| formula | symmetry | theory | result | lab value |
|---|---|---|---|---|
| Ba2SrWO6 | R-3 | HSE06 hybrid DFT | computed smallest direct band-gap energy E_g,dir 4.46 eV | - |
| LuAuS2 | P2_1/c | r2SCAN meta-GGA | computed smallest direct band-gap energy E_g,dir 2.56 eV | - |
| Ge2ClF7 | Cm | r2SCAN+D4 | computed smallest direct band-gap energy E_g,dir 5.28 eV | - |
| Ba2CrO2(CO3) | P-42_1m | r2SCAN+U+rVV10 | computed smallest direct band-gap energy E_g,dir 2.54 eV | - |
| xenotime YPO4 | I41/amd | DFT-LDA | computed smallest direct band-gap energy E_g,dir 6.26 eV | optical gap 8.55 eV (powder, 7 K, exciton peak in VUV luminescence excitation spectrum) |
| Hg2SiO4 | Fddd | HSE06 hybrid DFT | computed smallest direct band-gap energy E_g,dir 3.23 eV; density 7.76 g/cm^3; formation energy ΔE_cp relative to the most competing phases 8 meV/atom | - |
| TlZnCl3 | Pnma | r2SCAN meta-GGA | computed smallest direct band-gap energy E_g,dir 3.74 eV | - |
| YbSbO4 | Pnc2 | HSE06 hybrid DFT | computed smallest direct band-gap energy E_g,dir 4.22 eV; density 7.97 g/cm^3 | - |
| Li5Te2I | R3m | HSEsol | computed smallest direct band-gap energy E_g,dir 3.73 eV; density 3.54 g/cm^3 | - |
| Cs2TlCl5 | P4/mmm | HSE06 hybrid DFT | computed smallest direct band-gap energy E_g,dir 2.81 eV | - |
| CsBiO3 | R-3 | HSE06 hybrid DFT | computed smallest direct band-gap energy E_g,dir 2.55 eV | - |
| MnReBr2Cl4 | C2 | r2SCAN+U | computed smallest direct band-gap energy E_g,dir 1.91 eV | - |
| LiMgVO4 | Cmcm | HSE06 hybrid DFT | computed smallest direct band-gap energy E_g,dir 5.21 eV | band gap 3.43 eV (powder, UV-Vis diffuse reflectance) |
| RbPF6 | Fm-3m | HSE06 hybrid DFT | computed smallest direct band-gap energy E_g,dir 9.31 eV | - |
| RbKLaNbO5 | P4/nmm | HSE06 hybrid DFT | computed smallest direct band-gap energy E_g,dir 5.18 eV; density 4.62 g/cm^3 | - |
| Sn2P2S6 | Pc | HSE06 hybrid DFT | computed smallest direct band-gap energy E_g,dir 3.03 eV | - |
| Cs5NaSe3 | Amm2 | HSE06 hybrid DFT | computed smallest direct band-gap energy E_g,dir 2.80 eV | - |
| HeLaOBr | P4/nmm | HSE06 hybrid DFT | computed smallest direct band-gap energy E_g,dir 5.66 eV | - |
| matlockite-type BaClF | P4/nmm | DFT (PBE) | computed smallest direct band-gap energy E_g,dir 5.45 eV | - |
| Rb2TlScF6 | F-43m | HSE06 hybrid DFT | computed smallest direct band-gap energy E_g,dir 7.04 eV; density 4.37 g/cm^3; formation energy ΔE_cp relative to the most competing phases 36 meV/atom | - |
| Rb2NaAu3Bi2 | P2/m | HSE06 hybrid DFT | computed smallest direct band-gap energy E_g,dir 1.01 eV | - |
| KTaO3 | Pm-3m | HSE06 hybrid DFT | computed smallest direct band-gap energy E_g,dir 4.25 eV | smallest direct gap 4.15 eV (295 K, spectroscopic ellipsometry) |
| LiAuI4 | P21/c | HSE06 hybrid DFT | computed smallest direct band-gap energy E_g,dir 1.37 eV | - |
| Cu2Ge2Te3 | R-3m | HSE06 hybrid DFT | computed smallest direct band-gap energy E_g,dir 1.15 eV | - |